DFT results

ErPdGa2 in Cmcm, (041) surface by r²SCAN => surface energy σ 1.4 J/m2
trigonal KZr2Pt3As3 in P3m1 by r²SCAN => average volume per atom 21 A^3/atom
tetragonal Li2LaAlO4 in I-42m by HSE => average volume per atom 11 A^3/atom
B8 MgTe, spin-restricted by r2SCAN+rVV10 => theoretical direct band gap 2.79 eV [lab value: MgTe (F-43m): band gap = 3.5 eV (quoted in the Experimental column of Table 1)]